formula & space group & case & theory & remark & result & expt. \\
\hline
W2MoReS8 & P-6m2 & - & GGA-PBE & - & average DOS within approximately ±0.4 eV of the Fermi level 0.253 states/eV per atom & - \\
NiCo3Si8 & R-3m, rhombohedral & biaxial ε∥ = -1%, (0001) plane & GGA-PBEsol & - & average DOS within approximately ±0.4 eV of the Fermi level 0.259 states/eV per atom; energy relative to the unstrained structure 2.912 meV/atom; mean in-plane normal stress in the tension-positive convention -3.663 GPa & - \\
Ni3CoSi8 & Pmmm, orthorhombic & biaxial ε∥ = +2%, (001) plane & GGA-PBE & - & average DOS within approximately ±0.4 eV of the Fermi level 0.232 states/eV per atom; energy relative to the unstrained structure 8.761 meV/atom; mean in-plane normal stress in the tension-positive convention 5.269 GPa & - \\
AlV4C3 MAX phase & - & - & TPSS & - & average DOS within approximately ±0.4 eV of the Fermi level 0.416 states/eV per atom & - \\
Ni9Pt2Pd & Cmmm, orthorhombic & - & DFT-LDA & - & average DOS within approximately ±0.4 eV of the Fermi level 1.628 states/eV per atom; degree of spin polarisation around EF -50.30 %; maximum site-projected spin moment 0.679 Bohr magnetons & - \\
Sn2VWS8 & C2/m, monoclinic & +1.5% [010] uniaxial strain, lateral dimensions fixed & GGA-PBEsol & - & average DOS within approximately ±0.4 eV of the Fermi level 0.469 states/eV per atom; energy relative to the unstrained structure 0.508 meV/atom; longitudinal stress in uniaxial tension (+) or compression (−) 0.594 GPa & - \\
ordered Hf0.5Zr0.5NbO4 & Pm, monoclinic & uniaxial [001] strain of +0.75% & GGA-PBEsol & doubtful & average DOS within approximately ±0.4 eV of the Fermi level 0.419 states/eV per atom & - \\
RuTi2La3O9 & P4/mmm, tetragonal & at 16 GPa & GGA-PBEsol & - & average DOS within approximately ±0.4 eV of the Fermi level 0.330 states/eV per atom & - \\
ScFeGe & P-62m & no spin & DFT-LDA & - & average DOS within approximately ±0.4 eV of the Fermi level 0.877 states/eV per atom & - \\
TiIrSi & Pnma & +3.6% uniaxial strain along [010] & GGA-PBE & - & average DOS within approximately ±0.4 eV of the Fermi level 0.657 states/eV per atom & - \\
Bi4Sr3 & Fdd2, orthorhombic & - & GGA-PBE & - & average DOS within approximately ±0.4 eV of the Fermi level 0.335 states/eV per atom & - \\
Al3B5N8 & P3m1, trigonal & - & DFT-LDA & - & average DOS within approximately ±0.4 eV of the Fermi level 0.172 states/eV per atom & - \\
Ta3NbS8 & Imm2 & - & PBE+D3(BJ) & doubtful & average DOS within approximately ±0.4 eV of the Fermi level 0.625 states/eV per atom & - \\
Nb4AlTe8 & F-43m & -3% biaxial strain in the (111) plane & r²SCAN & - & average DOS within approximately ±0.4 eV of the Fermi level 0.405 states/eV per atom & - \\
VWTa4C6 & P3m1, trigonal & biaxial ε∥ = -1.2%, (0001) plane & GGA-PBEsol & - & average DOS within approximately ±0.4 eV of the Fermi level 0.377 states/eV per atom & - \\
ordered PdNiGe0.75Si1.25 & Pm, monoclinic & keeping the Co4Ni4Ge3Si5 lattice & RPBE & - & average DOS within approximately ±0.4 eV of the Fermi level 0.267 states/eV per atom & - \\
Ti3TaO8 & C222, orthorhombic & - & GGA-PBE & doubtful & average DOS within approximately ±0.4 eV of the Fermi level 0.367 states/eV per atom; degree of spin polarisation around EF 27.91 % & - \\
NbTa2VO8 & Cmm2, orthorhombic & biaxial ε∥ = -1%, (001) plane & GGA-PBEsol & - & average DOS within approximately ±0.4 eV of the Fermi level 0.419 states/eV per atom; degree of spin polarisation around EF 29.44 %; maximum site-projected spin moment 1.992 Bohr magnetons; energy relative to the unstrained structure 2.593 meV/atom; mean in-plane normal stress in the tension-positive convention -3.519 GPa & - \\
ordered Zn0.5Cd0.5Ni2O4 & F-43m, cubic & - & DFT-LDA & - & average DOS within approximately ±0.4 eV of the Fermi level 0.622 states/eV per atom; degree of spin polarisation around EF 50.09 %; maximum site-projected spin moment 0.599 Bohr magnetons & - \\
VZr3Hf2N6 & C2, monoclinic & uniaxial [010] strain of -1.5% & r2SCAN+SOC & - & average DOS within approximately ±0.4 eV of the Fermi level 0.362 states/eV per atom & - \\
Zr6BSnSi & P-6, hexagonal & - & GGA-PBEsol & - & average DOS within approximately ±0.4 eV of the Fermi level 0.739 states/eV per atom & - \\
Al3Zr2C4 & P63/mmc, hexagonal & uniaxial [11-20] strain of +2% & RPBE & - & average DOS within approximately ±0.4 eV of the Fermi level 0.115 states/eV per atom & - \\
Ti2CN & Cmmm, orthorhombic & sheared by +3% between the [100] and [010] axes & GGA-PBEsol & - & average DOS within approximately ±0.4 eV of the Fermi level 0.308 states/eV per atom & - \\
PtCu5Sn6 & C2/m & - & GGA-PBE & - & average DOS within approximately ±0.4 eV of the Fermi level 0.331 states/eV per atom & - \\
Ba & Im-3m & - & DFT-LDA & - & average DOS within approximately ±0.4 eV of the Fermi level 1.142 states/eV per atom; G_VRH 11.48 GPa; Young's modulus (Voigt–Reuss–Hill average) 26.20 GPa; elastic stiffness coefficient c11 22.13 GPa; elastic stiffness coefficient c12 7.20 GPa; elastic stiffness coefficient c44 15.32 GPa & shear modulus 4.86 GPa (bcc, 298 K, annealed), Young's modulus 12.8 GPa (bcc), C11 12.6 GPa (single crystal), C12 8 GPa (single crystal), C44 9.5 GPa (300 K, inelastic neutron scattering) \\
Ba2LaCu3O7 & Pmmm & +1% biaxial strain in the (001) plane & GGA-PBEsol & - & average DOS within approximately ±0.4 eV of the Fermi level 0.452 states/eV per atom & - \\
Mg7V & I4/mmm & -2.4% biaxial strain in the (110) plane & LAK & - & average DOS within approximately ±0.4 eV of the Fermi level 0.407 states/eV per atom; maximum site-projected spin moment 2.777 Bohr magnetons & - \\
MoZrSi4 & Cmme, orthorhombic & - & LAK & - & average DOS within approximately ±0.4 eV of the Fermi level 0.236 states/eV per atom & - \\
AlTa3C2 MAX phase & - & - & AM05 & - & average DOS within approximately ±0.4 eV of the Fermi level 0.191 states/eV per atom & - \\
L12 PdFe3 & - & FM state & GGA-PBEsol & - & average DOS within approximately ±0.4 eV of the Fermi level 1.112 states/eV per atom; degree of spin polarisation around EF -52.04 %; maximum site-projected spin moment 2.661 Bohr magnetons & - \\
InMn3C & Pm-3m, cubic & ferromagnetic (111) sheets with alternating magnetization & GGA-PBEsol & - & average DOS within approximately ±0.4 eV of the Fermi level 0.907 states/eV per atom; maximum site-projected spin moment 1.677 Bohr magnetons; energy relative to the FM-initialized state 11.46 meV per Mn atom & - \\
Hf3Ta2S2Se8 & Cm & +2% biaxial strain in the (010) plane, other dimensions held & GGA-PBE & - & average DOS within approximately ±0.4 eV of the Fermi level 0.320 states/eV per atom & - \\